DFT results

| Compound | Symmetry | System | Theory | Remark | Result | experimental value |
|---|---|---|---|---|---|---|
| ordered CaSnSe0.5S1.5 | I4/mmm | face: (0 0 1) | r²SCAN+rVV10 | - | Wulff-averaged surface energy 0.47 J/m2; Wulff area fraction of the main facet family 43 %; flatness of the minimum-surface-energy crystal shape 1; elongation of the Wulff shape 1.12; Wadell sphericity of the Wulff polyhedron 0.87; E_f of a 5 nm nanoparticle -1.334 eV atom⁻¹ | - |
| HoPd2Si | Pnma | - | r2SCAN | - | modulus of elasticity in shear 54 GPa; Young modulus 142 GPa | - |
| Ta2B (0 0 1) | I4/mcm | - | RPBE | - | adsorption energy of atomic hydrogen at the GGA-RPBE level -0.95 eV | - |
| TiW4C5 (10-12) | P6_3/mmc | - | r2SCAN | - | γ_surf 3.77 J/m2 | - |
| Ba3Lu2WO9 | P-3m1 | - | r2SCAN | - | D_calc 8.05 g cm⁻³; signed distance to the hull of all other phases (positive above) -27 meV/atom; atomization energy per atom 6.51 eV atom⁻¹ | - |
| PbSe | Cmcm | - | HSE06 | - | theoretical direct band gap 1.22 eV | PbSe (rocksalt, Fm-3m): smallest direct gap 0.29 eV (300 K) |
| Sc3Hf2TiC4 | P-3m1 | dilute O solute | r2SCAN | - | enthalpy of solution of O substituting for C -6.89 eV; heat of solution of oxygen on the carbon sublattice at the solubility limit -0.04 eV; ΔV per O-for-C substitution -3.7 Å^3 | - |
| ordered Mg0.2Zn0.8MoGa2 | I4/m | - | r2SCAN | - | magnetic moment per atom 0.00 Bohr magnetons per atom | - |
| YOF | P2_1/c | - | PBEsol ΔSCF, scaled to measurement | - | estimated E_abs (Ce³⁺, lowest 4f→5d) 3.58 eV | - |
| In3AsSe3 (0 1 0) | Pm | - | r²SCAN+rVV10 | - | γ_surf 0.55 J/m2 | - |
| K3Mg3SbAs2 | Cmme | - | r²SCAN+rVV10 | - | average volume per atom 28.1 Å3/atom | - |
| RbMoS2 | P2_1/m | - | HSE06 | - | theoretical energy band gap 1.40 eV | - |
| Zr3Sb | I-4 | (100) surface | r2SCAN | - | γ_surf 1.64 J/m2 | - |
| Y3AlO6 | Pnma | (111) surface | r2SCAN | perhaps lowered by a distortion | γ_surf 1.36 J/m2 | - |
| CaSn2Te3 | Immm | - | HSE06 | - | theoretical energy band gap 0.94 eV | - |
| ordered Mg1.5Cd0.5RhCuSb2 (1 0 0) | P-4m2 | - | r²SCAN+rVV10 | - | γ_surf 1.13 J/m2 | - |
| TlB3O5 | P2_12_12_1 | - | r2SCAN | - | modulus of elasticity in shear 17 GPa; Young modulus 41 GPa | - |
| LiCu3AlSbO6 | P312 | - | r2SCAN | - | average volume per atom 11.0 Å3/atom | - |
| Hf5Sn7O24 | Pmmm | - | r²SCAN+rVV10 | - | D_calc 7.95 g cm⁻³; signed distance to the hull of all other phases (positive above) 27 meV/atom; atomization energy per atom 6.22 eV atom⁻¹ | - |
| TiMn | Pm-3m | - | r2SCAN | the magnetic order is undecided | maximum local moment m_max 2.53 μ_B; volume magnetization μ0M 0.40 T; unsigned degree of spin polarisation at EF 76 %; energy by which FM order is favored over the best competing order 1 meV per magnetic atom | - |
| Ca2Zr4Ta4C9 | R-3m | - | r2SCAN | - | ΔEf -0.73 eV atom⁻¹ | - |
| TiGeSe3 | Fddd | - | r²SCAN+rVV10 | - | average volume per atom 23.1 Å3/atom | - |
| ZrTaN | P4/nmm | - | r2SCAN | - | modulus of elasticity in shear 111 GPa; Young modulus 285 GPa | - |
| CsAlS4 | P4/ncc | - | r²SCAN+rVV10 | - | average volume per atom 27.7 Å3/atom | - |